First-principles data

| Formula | Symmetry | System | Theory | Remark | Highest zone-center phonon [cm⁻¹] | observed |
|---|---|---|---|---|---|---|
| spinel ZnGa2O4 | Fd-3m | uniaxial strain ∥ [110]: +3%, transverse dimensions constant | GFN1-xTB (tight binding) | without LO-TO splitting | 497 | unstrained ZnGa2O4 (Fd-3m): highest zone-centre phonon 714 cm⁻¹ (Raman) |
| AgInTe2 | R3m | - | PET-OMat-S (machine-learned potential) | without LO-TO splitting | 169 | AgInTe2 (I-42d): highest zone-centre phonon 168 cm⁻¹ (far-infrared reflectivity) |
| Mg5HgSe4Te2 | P3m1 | - | SevenNet-0 (machine-learned potential) | without LO-TO splitting | 282 | - |
| NbMo3 | P4/mmm | - | LDA | without LO-TO splitting | 276 | - |
| SnCGeSi5 | Pmm2 | strained +4.5% in shear between [001] and [010] | HSE06 | without LO-TO splitting | 696 | - |
| PbAl4Sb4S | R3m | - | PET-OMat-S (machine-learned potential) | without LO-TO splitting | 399 | - |
| CaLa2CrO6 | R-3 | - | PBEsol | without LO-TO splitting | 678 | - |
| Cs2LiInF6 | P-3m1 | strained +2.25% in shear between [11-20] and [0001] | PBEsol | without LO-TO splitting | 504 | - |
| GeF4 | I-43m | - | rVV10 | without LO-TO splitting | 699 | - |
| Y2PdAg | Amm2 | - | HSE06 | without LO-TO splitting | 177 | - |
| NbRu2Al | Fm-3m | uniaxial strain ∥ [001]: +1.6%, transverse dimensions constant | r2SCAN | without LO-TO splitting | 302 | - |
| ordered CaHf0.5Zr0.5Sb0.5P1.5 | Pm | (001) biaxial strain, ε = -1% | PET-MAD-S 1.6 (machine-learned potential) | without LO-TO splitting | 318 | - |
| In3Ga3PAs5 | Pmm2 | - | PBEsol | without LO-TO splitting | 321 | - |
| LiIrBi2O6 | R3 | -3.6% (11-20) biaxial strain, out-of-plane dimension fixed | PET-OMat-S (machine-learned potential) | without LO-TO splitting | 638 | - |
| V2CSn MAX phase | - | - | SevenNet-l3i5 (machine-learned potential) | without LO-TO splitting | 554 | - |
| FeB | P-6m2 | - | CHGNet 0.3.0 (machine-learned potential) | without LO-TO splitting | 547 | - |
| Ir2CuAl | Fm-3m | - | MACE-MPA-0 (machine-learned potential) | without LO-TO splitting | 292 | - |
| InGa3BAs5 | R3m | - | MACE-MPA-0 (machine-learned potential) | without LO-TO splitting | 429 | - |
| cubic ZrN | - | strained +2.25% in shear between [001] and [110] | MACE-MPA-0 (machine-learned potential) | without LO-TO splitting | 414 | - |
| CdPb4Te5 | I4/mmm | - | PBEsol | without LO-TO splitting | 124 | - |
| HfZrTiSe6 | P312 | - | r2SCAN+D3(BJ) | without LO-TO splitting | 261 | - |
| NaI2 | C2/m | - | PBEsol | without LO-TO splitting | 173 | - |
| LaThN2I | P2_1/m | at 3 GPa | HISS+SOC | without LO-TO splitting | 641 | - |
| NaCu2VSe4 | P-42m | - | PET-OMAD-S (machine-learned potential) | without LO-TO splitting | 354 | - |
| KRhF6 | R-3 | - | PBEsol | without LO-TO splitting | 638 | - |
| ordered Ga0.75Al0.25P0.25As0.75 | R3m | in the In3AlPAs3 lattice | PBEsol | without LO-TO splitting | 310 | - |
| InGaAl2P4 | P-42m | +2.4% uniaxial strain along [001], other dimensions held | r2SCAN | without LO-TO splitting | 410 | - |
| Cs2BiOF5 | I4mm | - | r2SCAN | without LO-TO splitting | 685 | - |
| Cs2LiBiCl6 | Fm-3m | - | SevenNet-0+D3(BJ) (machine-learned potential) | without LO-TO splitting | 267 | - |
| PoO2 | Fm-3m | (001) biaxial strain, ε = +2% | PBEsol | without LO-TO splitting | 456 | - |
| Rb2GaH5 | I4mm | in the Rb2AuH5 lattice | r2SCAN | without LO-TO splitting | 1693 | - |
| Ba3Lu4O9 | R3 | +0.75% strain applied along the [1-100] axis | r2SCAN | without LO-TO splitting | 682 | - |